Calculations on orthorhombic Ru₆TaTi₅ in Cmmm, no. 65 (-2% isotropic strain within the (100) plane) with PET-OMat-S (machine-learned potential) yield a strain energy E_s of 14.90 meV per atom and an average in-plane stress (tensile positive) of -8.286 GPa.
Calculations on monoclinic PtNb in P2/m, no. 10 (sheared by +1.12% between the [001] and [010] axes) with r²SCAN yield a DOS within ~0.2 eV of E_F of 0.531 states/eV per atom, a strain energy E_s of 0.584 meV per atom and a stress in shear of 1.030 GPa.
With PBEsol, we obtain for BiNbO4 in Cmc21 (-2% uniaxial strain along [100]) a harmonic mean of the directional hole effective masses of 1.566 m_0, a strain energy E_s of 4.798 meV per atom and a longitudinal stress in uniaxial tension (+) or compression (−) of -5.429 GPa.
Calculations on MgLa3Ce3Sn in P-4m2 with rMS-RPBEl yield a DOS within ~0.2 eV of E_F of 1.914 states/eV per atom, an electron spin polarization in an energy window around E_F of 38.16 % and a maximum local spin moment of 1.070 μ_B.
With TPSSh, we obtain for rhombohedral RhBiF₆ in R3̄, no. 148 a computed bandgap energy of 2.94 eV.
With LAK, we obtain for hexagonal NbNaTe₂ in P6̄m2, no. 187 (remark: doubtful) a harmonic mean of the directional hole effective masses of 0.910 m_0.
Calculations on orthorhombic AgAlS₂ (silver aluminum disulfide) in Pna2₁, no. 33 (uniaxial strain ε = +1.5% along [001]) with PBEsol (remark: doubtful) yield a harmonic mean of the directional hole effective masses of 0.735 m_0.
Calculations on monoclinic Al₂GaScN₄ in Cm, no. 8 with r²SCAN yield an E_rel (reference: Pm ordering, 46% unlike pairs) of -2.174 meV per atom.
Calculations on Ga2SeS in P2/m with HSE06 yield a computed bandgap energy of 2.21 eV.
With PBEsol, we obtain for orthorhombic Al₂GaN₃ in Imm2, no. 44 (remark: doubtful) a harmonic mean of the directional hole effective masses of 0.574 m_0.
With r2SCAN+D3(BJ), we obtain for monoclinic Te₂AsPCl₂ in Cm, no. 8 a mass per unit volume of 4.540 g cm⁻³, an average nearest-neighbor distance ⟨d_NN⟩ of 2.551 Å, an a of 25.59 Å, a unit-cell parameter b of 3.804 Å, a unit-cell parameter c of 6.716 Å and a β (conventional cell) of 104.8 degrees.
Calculations on SiSn in P3m1 with GFN1-xTB (tight binding) yield a mean atomic volume of 27.3 Å³ per atom.
Calculations on CaYPd4Si2P2 in P4mm with SG4 yield a mean atomic volume of 16.3 Å³ per atom.
With PBEsol, we obtain for trigonal Al₂Co₈MoW in P3m1, no. 156 (remark: without LO-TO splitting) a highest-frequency Γ mode without LO–TO splitting of 423 1/cm.
With AM05, we obtain for Nb3TiSi2Sn2 in P-6m2 a DOS within ~0.4 eV of E_F of 0.531 states/eV per atom.
With PBEsol+SOC, we obtain for tetragonal Fe₂LuBaO₅ in P4/mmm, no. 123 a computed bandgap energy of 0.00 eV.
Calculations on monoclinic CuCo₂Zr₂ in C2/c, no. 15 with BLYP yield a computed bandgap energy of 0.00 eV.
With r2SCAN+D4, we obtain for monoclinic C₂H₅Cl in P2₁/c, no. 14 a mean atomic volume of 10.3 Å³ per atom. In experiments on it, the volume is 10.85 Å³/atom (100 K, diffraction).
Calculations on calcite-type gallium orthoborate in R3̄c, no. 167 with PBEsol yield a strong-absorption onset (α = 10 μm⁻¹) of 5.935 eV, a R at 589 nm of 10.57 %, a n(589 nm) of 1.963, an absorption index k at 589 nm of 0.000, a n(193 nm) of 2.622 and an absorption index k at 193 nm of 0.358.
Calculations on rhombohedral Zn₅Pb₂S₅Se₂ in R3m, no. 160 with PBEsol yield a mean atomic volume of 23.6 Å³ per atom.
Calculations on La6Al2NO in Fm-3m (-3% biaxial strain in the (110) plane) with r²SCAN yield a mass per unit volume of 6.107 g cm⁻³, an average nearest-neighbor distance ⟨d_NN⟩ of 2.675 Å, a minimum distance from O to its nearest neighbors of 2.467 Å, a distance from O to its farthest first-shell neighbor of 2.542 Å and a lattice strain Δd/d_0 of the (110) planes of 2.142 %.
With PET-OMat-S (machine-learned potential), we obtain for an isolated sheet of CrOCl (chromium(III) oxide chloride) (uniaxially strained in-plane by -0.5%, normal to a shortest lattice vector) a strain energy E_s of 0.257 meV per atom and a σ_2D (uniaxial, tensile positive) of -0.799 N/m.
With PBEsol, we obtain for orthorhombic WSi₂ (tungsten silicide) in Pnma, no. 62 a DOS within ~0.4 eV of E_F of 0.106 states/eV per atom.
With RPA@PBEsol, we obtain for tetragonal AlCuCo₂ in P4/mmm, no. 123 (remark: doubtful: it includes the strain energy of another functional's geometry) a formation energy of -0.11 eV/atom.